Within r2SCAN with spin–orbit coupling, Rb$_2$CaHgF$_6$ (Fm-3m) is found to have a spin splitting of the valence band of 0.00 meV, a linear-in-k valence-band spin-splitting parameter of 0.00 eV Å, a spin-splitting energy ΔE (CB) of 0.00 meV and a spin-splitting strength α in the conduction band of 0.00 eV Å.
When Na5Fe3F14 (P21/c) is measured, the volume is 12.89 Å³/atom (293 K, diffraction). Na$_5$Fe$_3$F$_{14}$ (P2$_1$/c) was studied in r2SCAN+U, where its cell volume per atom equals 12.7 Å3/atom.
Li2AgPb (F-43m) was studied in r2SCAN meta-GGA, where its electronic density of states at the Fermi level N(E$_F$) equals 0.26 per eV per atom.
Within r2SCAN meta-GGA, Na2PbF6 (P42/mnm) is found to have a zz component of the Na electric-field-gradient tensor in its principal axis system of 0.48 ×10²¹ V/m², an asymmetry parameter η of the Na EFG tensor of 0.73, a magnitude of C$_Q$(Na) of 1.20 MHz, a highest pure quadrupole resonance frequency of sodium of 0.650 MHz, a zz component of the Pb electric-field-gradient tensor in its principal axis system of -8.85 ×10²¹ V/m² and an asymmetry parameter η of the Pb EFG tensor of 0.98.
Pd$_{12}$Al$_3$Sb (P4/mmm) was studied in r2SCAN meta-GGA, where its real part of the dielectric constant at a wavelength of 633 nm equals -4.1 and its imaginary part of the dielectric function at 633 nm equals 29.
LaMnInSe$_3$ (P2$_1$/m) was studied in r2SCAN+rVV10, where its average net Bader charge per La atom equals 1.83 e, its average net Bader charge per Mn atom equals 1.07 e, its average net Bader charge per In atom equals 0.61 e and its average net Bader charge per Se atom equals -1.17 e.
CsK$_2$TaPo$_4$ (I-42m) was studied in r2SCAN+rVV10, where its magnitude of C$_Q$(K) equals 2.91 MHz, its highest pure quadrupole resonance frequency of potassium equals 1.48 MHz, its zz component of the Ta electric-field-gradient tensor in its principal axis system equals -0.31 ×10²¹ V/m², its asymmetry parameter η of the Ta EFG tensor equals 0.00, its magnitude of C$_Q$(Ta) equals 23.9 MHz and its highest pure quadrupole resonance frequency of tantalum equals 5.13 MHz.
Within r2SCAN meta-GGA, Mo$_2$GeB (P6$_3$/mmc) is found to have a modulus of rigidity of 107 GPa, a Young's modulus E of 277 GPa, a transverse contraction ratio of 0.29, a density of 8.44 g/cm³, a K of 221 GPa and a universal elastic anisotropy index of 2.0.